Crystal & Symmetry & Case & Functional & Volume [Å³ per atom] & expt. \\
\hline
Pb2CdS3 & P3m1, trigonal & - & r²SCAN+rVV10 & 24.0 & - \\
Mo5As2P4 & R3m & - & DFT (r2SCAN) & 15.6 & - \\
Ag2ZnSnTe3S & Cm, monoclinic & - & r²SCAN+rVV10 & 29.1 & - \\
Heusler Ir2MnAl & Fm-3m, cubic & - & DFT (r2SCAN) & 13.7 & - \\
Cs2BiInS4 & P2/c & - & r²SCAN+rVV10 & 28.4 & - \\
Mn2Fe2Rh5Hg3 & I-4m2, tetragonal & - & DFT (r2SCAN) & 16.1 & - \\
Y2CI2 & P-3m1, trigonal & - & rev-vdW-DF2 & 26.7 & - \\
Ba15Ti16N32 & P4mm & - & DFT (r2SCAN) & 16.1 & - \\
La8Ti8WTcSb6O48 & P312 & - & DFT (r2SCAN) & 13.6 & - \\
Ni8P8H & P1, triclinic & spin-restricted & DFT (r2SCAN) & 12.0 & - \\
NaIrCdH6 & F-43m, cubic & - & DFT (r2SCAN) & 9.3 & - \\
MgHg2Se2S & Cmc21, orthorhombic & - & r²SCAN+rVV10 & 26.7 & - \\
Ni2Sn & P4/nmm, tetragonal & - & DFT (r2SCAN) & 14.2 & - \\
HfAl8C7 & R3m, rhombohedral & - & DFT (r2SCAN) & 11.7 & - \\
Tl2CuVSe4 & Fddd, orthorhombic & - & r²SCAN+rVV10 & 26.4 & - \\
BeCN2 & I-4m2, tetragonal & - & DFT (r2SCAN) & 9.5 & - \\
MoP2O6 & C2/c, monoclinic & - & r²SCAN+U & 14.5 & - \\
W4Te11SeO48 & P-1 & - & r²SCANh & 11.5 & - \\
TaWN2 & R-3m & - & DFT (r2SCAN) & 12.0 & - \\
Fe4CoAs3Se & Cm, monoclinic & - & DFT (r2SCAN) & 15.9 & - \\
B4O3N2 & Cmcm, orthorhombic & - & DFT (r2SCAN) & 9.8 & - \\
K16PdTi15S40 & P1, triclinic & - & r²SCANh & 24.8 & - \\
LiBiO2 & Ibam, orthorhombic & - & hybrid DFT (HSE06) & 14.6 & volume 14.51 Å³/atom (diffraction) \\
HgCdTi2O6 & R3 & - & hybrid DFT (HSE06) & 12.0 & - \\
MnGa15As15Se & Cm, monoclinic & - & DFT (r2SCAN) & 23.3 & - \\
ordered GaSb0.125As0.875 & F-43m, cubic & - & DFT (r2SCAN) & 23.4 & - \\
Cu7Sb2Te2 & P4mm, tetragonal & - & DFT (r2SCAN) & 17.7 & - \\
ZnGaO(BO3) & Pnma, orthorhombic & - & DFT (r2SCAN) & 9.5 & - \\
Ag2B4O7 & P31m, trigonal & spin-restricted & DFT (r2SCAN) & 11.2 & - \\
ScZrPd2 & Fm-3m, cubic & - & DFT (r2SCAN) & 18.3 & - \\
Ni2Ir3Pt3 & P4/mmm, tetragonal & - & DFT (r2SCAN) & 13.8 & - \\
KAlSi2P4 & I-4m2, tetragonal & - & DFT (r2SCAN) & 21.1 & - \\